Computed values

Q: What does r2SCAN+rVV10 give for WCoPb2O6 in C2/m, no. 12?
A: The calculated band-gap energy is 0.94 eV.

Q: What does HSE give for KZnAs in P63/mmc?
A: The calculated band-gap energy is 1.08 eV.

Q: What does r²SCAN give for PtTe2 in P-3m1?
A: The calculated band-gap energy is 0.00 eV.
Experiment gives PtTe2 (layered 1T, P-3m1) a band gap of 0.5 eV (monolayer, scanning tunneling spectroscopy).

Task: estimate the r²SCAN result for cubic Ta<sub>24</sub>W<sub>7</sub>Bi in Fm-3m, no. 225.
Answer: calculated band-gap energy 0.00 eV